When zincblende copper(I) fluoride is calculated with vdW-DF-cx, the magnetic moment per atom is 0.0 μ_B/atom.
We ran HSE06 on rhombohedral boron carbide and found that its calculated direct band gap is 2.54 eV. Experiment gives it a band gap of 2.1 eV (rhombohedral, 298 K, listed as direct).
When AlNdGe in I4_1md is calculated with PBE, the longitudinal sound speed is 4.93 km/s, the transverse sound velocity vt is 2.94 km/s and the characteristic Debye temperature Θ is 342 K.
When titanium oxybromide in Pmmn is calculated with SCAN, the cell volume per atom is 19 Å3/atom. When TiOBr (Pmmn) is measured, the volume is 18.77 Å³/atom (diffraction).
We ran vdW-DF-cx on γ-copper(I) chloride and found that its bulk modulus B0 is 59 GPa. In experiments on CuCl (F-43m), the bulk modulus is 39.3 GPa (sphalerite).
We ran PBE0 on lithium oxide in Fm-3m and found that its lattice parameter a is 4.568 angstrom. In the lab, Li2O (Fm-3m) shows a = 4.61 Å (fluorite).
We ran revPBE+D3 on TbMnO3 in Pnma (remark: of the electrons alone, at long wavelengths) and found that its refractive index is 2.91 and its n_max − n_min is 0.379.
When hexagonal sodium antimonide is calculated with OFR2, the lattice parameter a is 5.271 angstrom and the unit cell dimension c is 9.386 angstrom. When Na3Sb (P63/mmc) is measured, a = 5.366 Å.
When wurtz-stannite GaCd2AgS4 (at the r²SCAN equilibrium geometry) is calculated with mTASK, the calculated VBM–CBM gap is 2.8 eV. When it is measured, the band gap is 2.15 eV (300 K).
We ran G₀W₀@PBE on rock-salt LiBr in Fm-3m (on the r2SCAN structure) and found that its calculated VBM–CBM gap is 7.4 eV. In experiments on it, the band gap is 7.6 eV.
When cubic perovskite strontium germanate is calculated with HSE06, the cell volume per atom is 11 Å3/atom. Measurements on SrGeO3 (C2/c) find a volume of 15.91 Å³/atom (293 K, diffraction).
When C15 Rh2Y is calculated with revPBE+D3, the lattice parameter a is 7.434 angstrom. Experiment gives it a = 7.489 Å (C15 (MgCu2 type)).
We ran HSEsol on GaZrPd2 in Fm-3m and found that its lattice parameter a is 6.353 angstrom. Experimentally, it has a = 6.375 Å (polycrystal, powder XRD).
When CoTiO3 in R-3 is calculated with revPBE, the cell volume per atom is 11 Å3/atom. As measured, it has a volume of 10.27 Å³/atom (diffraction).
When Ag3Ba4Ge20 in Pm-3n is calculated with BEEF-vdW, the enthalpy of formation is -0.2 eV per atom.
We ran PBEsol on CaWO4 in I41/a and found that its bulk modulus B0 is 82 GPa. As measured, it has a bulk modulus of 80.54 GPa (tetragonal, 293 K, adiabatic, Hill average of single-crystal elastic constants).